{"formula": "YZrSbO6", "sg": "P-31m", "xc": "HSE06", "cell volume per atom [Å3/atom]": 13.4}
{"formula": "NpNi2Si2", "sg": "I4/mmm", "xc": "PBEsol+SOC", "total magnetic moment per atom [μ_B/atom]": 0.00}
{"formula": "ordered Zr1.5Ti0.5HfGe2", "sg": "Amm2", "xc": "PET-MAD-S 1.6 (machine-learned potential)", "lowest Γ-point phonon frequency excluding acoustic modes (imaginary reported as negative) [cm-1]": 84.37}
{"formula": "ordered In0.875Ga0.125P0.25As0.75", "sg": "Pmm2", "case": "+1% biaxial strain in the (001) plane", "xc": "HSE06", "calculated band gap E_g [eV]": 0.57}
{"formula": "RhGa", "sg": "P213", "case": "+2% biaxial strain in the (001) plane", "xc": "r2SCAN", "cell volume per atom [Å3/atom]": 14.3, "measured": "unstrained RhGa (Pm-3m): volume = 13.55 Å³/atom (diffraction)"}
{"formula": "Hf4BP3", "sg": "Pm-3m", "xc": "PBEsol", "heat of formation [eV atom⁻¹]": -1.11}
{"formula": "KSc2NbO6", "sg": "R3", "xc": "HSE06", "density [g/cc]": 4.114, "avg. NN distance r_NN [Å]": 2.047, "unit-cell parameter a [Å]": 5.481, "lattice constant c [Å]": 14.79, "avg. NN distance at the K site (3 neighbors) [Å]": 2.521}
{"formula": "Mn2Fe3Pt3", "sg": "R-3m", "xc": "PBEsol", "remark": "not the ground state", "calculated band gap E_g [eV]": 0.00}
{"formula": "Ti2N2Te", "sg": "P-3m1", "xc": "RPA@r2SCAN", "heat of formation [eV atom⁻¹]": -1.14}
{"formula": "LaFI2", "sg": "R3m", "xc": "vdW-DF3-opt1", "hole effective mass m_h* harmonically averaged over directions [m_e]": 0.733}
{"formula": "HfV2SnS8", "sg": "P2/m", "case": "spins ferromagnetic", "xc": "r2SCAN", "total magnetic moment per atom [μ_B/atom]": 0.17}
{"formula": "InGa6Sb5As2", "sg": "R3m", "xc": "PBEsol", "electronic DOS in a window of about ±0.4 eV centered on the Fermi energy [states/eV per atom]": 0.052}
{"formula": "LaLuAsBi", "sg": "R3m", "xc": "MACE-MPA-0 (machine-learned potential)", "bulk modulus [GPa]": 61}
{"formula": "TiMoS2Te2", "sg": "P-6m2", "case": "on the lattice of ZrMoS2Te2", "xc": "HSE06", "total magnetic moment per atom [μ_B/atom]": 0.00}
{"formula": "Hf3SnC4", "sg": "Pm", "xc": "PBEsol", "heat of formation [eV atom⁻¹]": 0.18}
{"formula": "Mg2NbO3", "sg": "P-3m1", "xc": "PET-OMat-S (machine-learned potential)", "bulk modulus [GPa]": 186}